Computed values

* ZnSrBaP₂ (Cmc2₁, no. 36): r2SCAN electron effective mass 0.35 electron masses
* W2MoSiC4 (P3m1), P3m1 order with 30% unlike pairs: optB88-vdW (remark: doubtful: it includes the strain energy of another functional's geometry) energy relative to the P3m1 order with 20% unlike pairs 2.373 meV/atom
* Ni₃Pd₃PtFe (Pmm2, no. 25): EAM (force field) bulk modulus 170 GPa
* Ga₂AuTa (P4/mmm, no. 123): AM05 density of states within about 0.2 eV of the Fermi level 0.365 states/eV per atom, mean Fermi velocity 4.982 10⁵ m/s
* GaInHf₆N (P3m1, no. 156): HISS volume 19 Å³ per atom
* PtTbAs (F-43m, no. 216): r2SCAN magnetic moment 2.0 μB per atom
* Ta₄Li₃CsO₁₂ (Im-3, no. 204): N12 calculated smallest direct gap 2.562 eV
* P₂Te₃ (C2/m, no. 12): r²SCAN+D3(BJ) bulk modulus 36 GPa
* Cd₃Ag₂Au₄ (C2/m, no. 12): HSE12s volume 19 Å³ per atom
* FeCuS₂ (I-4, no. 82), under uniaxial strain of +4.5% in the [001] direction, other dimensions fixed: PBEsol magnetic moment 0.0 μB per atom
* CsIF (I4/mmm, no. 139): WC formation energy -2.2 eV per atom
* SnIn₂Au₂Sb (R3m, no. 160): PBEsol (remark: without LO-TO splitting) highest zone-center phonon 131 cm⁻¹
* Fe5Pt4Mn (P4/mmm): BEEF-vdW (remark: doubtful: it includes the strain energy of another functional's geometry) formation energy -0.1 eV per atom
* CSe₂ (P4₂/mnm, no. 136): rVV10 (remark: doubtful) hole mass (harmonic mean over directions) 0.958 m_e
* C₁₂H₁₀Cl₂HgN₂O₄ (P-1, no. 2): r²SCAN+D3(BJ) lattice constant a 3.757 Å, lattice constant b 6.473 Å, lattice constant c 14.37 Å, density 2.522 g/cm³, mean distance to the nearest neighbour 1.271 Å, shortest distance from N to its first shell of neighbours 1.329 Å; vs experiment: a = 3.83, b = 6.563, c = 14.583 Å (single crystal, 298 K, single-crystal X-ray diffraction, on the paper's own axes)
* Sc₂Pb₂O₅ (Pbam, no. 55), at a pressure of 6 GPa: PBEsol volume 14 Å³ per atom
* ReMo₃S₆Te₂ (Cm, no. 8): LDA density of states within about 0.4 eV of the Fermi level 0.253 states/eV per atom
* ZnPdRhTa (I-4m2, no. 119): PBEsol volume 15 Å³ per atom
* TaAu₃Te₄ (P-42m, no. 111): r2SCAN volume 29 Å³ per atom
* Bi₂Ba₂O₅ (P2₁/c, no. 14), -0.75% strain applied along the [010] axis: PBEsol calculated band gap 1.9 eV
* double perovskite YBa₂SbO₆, shear strain of +6.75% between the [110] and [001] directions: HSE06 electron effective mass 0.40 electron masses
* Pt₂VS₃Se₃ (Cm, no. 8): PBEsol+DMFT largest lasting moment of a d shell in the paramagnet 1.173 μB, largest instantaneous moment of a d shell 2.028 μB
* InSc₃N₄ (Pm-3m, no. 221), +2% (001) biaxial strain, out-of-plane dimension fixed: PET-OMat-S (machine-learned potential) energy relative to the unstrained cell 12.31 meV/atom, mean in-plane stress, positive in tension 7.832 GPa
* VSrF₆ (Fm-3m, no. 225): r2SCAN volume 19 Å³ per atom